{"compound": "EuCdZnP2", "space_group": "P3m1, trigonal", "system": "under biaxial strain of -3% in the (11-20) plane", "method": "MACE-MPA-0 (machine-learned potential)", "average volume per atom [Å3/atom]": 21.0}
{"compound": "NbWSi4", "space_group": "P2_1/m, monoclinic", "method": "PBEsol", "average volume per atom [Å3/atom]": 13.9}
{"compound": "SnZnSe2", "space_group": "P-6m2, hexagonal", "method": "r2SCAN+rVV10+SOC", "average volume per atom [Å3/atom]": 30.4}
{"compound": "hexagonal germanium(IV) oxide", "method": "PBEsol", "average volume per atom [Å3/atom]": 13.6, "observed": "volume = 13.53 Å³/atom (diffraction)"}
{"compound": "β-iron monoboride", "system": "under biaxial strain of -1.6% in the (001) plane", "method": "PET-OMat-S (machine-learned potential)", "average volume per atom [Å3/atom]": 7.8, "observed": "unstrained FeB (Pnma): volume = 8.23 Å³/atom (300 K, diffraction)"}
{"compound": "LuGe2", "space_group": "Cmmm, orthorhombic", "system": "under biaxial strain of -2% in the (100) plane", "method": "r2SCAN", "average volume per atom [Å3/atom]": 19.5}
{"compound": "In6PAs2Sb3", "space_group": "Cm", "system": "+1% biaxial strain in the (100) plane", "method": "MACE-MPA-0 (machine-learned potential)", "average volume per atom [Å3/atom]": 27.3}
{"compound": "BaPbBr6", "space_group": "R-3m", "method": "WC", "average volume per atom [Å3/atom]": 33.6}
{"compound": "LiLaAg2", "space_group": "P4/mmm, tetragonal", "system": "uniaxial [110] strain of +0.8%", "method": "PW91", "average volume per atom [Å3/atom]": 23.6}
{"compound": "CuPt-type In0.5Al0.5P", "method": "PBE+D3", "average volume per atom [Å3/atom]": 23.1}
{"compound": "Ti3AlN", "space_group": "Pm-3m", "system": "+1% uniaxial strain along [110]", "method": "LDA", "average volume per atom [Å3/atom]": 13.4}
{"compound": "β-strontium disilicide", "space_group": "I4_1/amd, tetragonal", "system": "uniaxial [001] strain of +1.2%", "method": "PBE", "average volume per atom [Å3/atom]": 23.0, "observed": "unstrained SrSi2 (I41/amd): volume = 22.63 Å³/atom (diffraction)"}
{"compound": "Ru11Mo", "space_group": "Pmm2, orthorhombic", "system": "uniaxial [100] strain of +1%", "method": "MS2", "average volume per atom [Å3/atom]": 13.5}
{"compound": "ordered CuIn0.5Ga0.5Se2", "space_group": "I-4, tetragonal", "system": "under biaxial strain of +2% in the (001) plane", "method": "PBE", "average volume per atom [Å3/atom]": 24.5}
{"compound": "ordered Hf0.25Zr0.75O2", "space_group": "Pm, monoclinic", "system": "under biaxial strain of -1.2% in the (001) plane", "method": "MACE-MPA-0+D3(BJ) (machine-learned potential)", "average volume per atom [Å3/atom]": 11.9}
{"compound": "TiSSe", "space_group": "P-6m2", "method": "PBE+D3(BJ)", "average volume per atom [Å3/atom]": 19.6}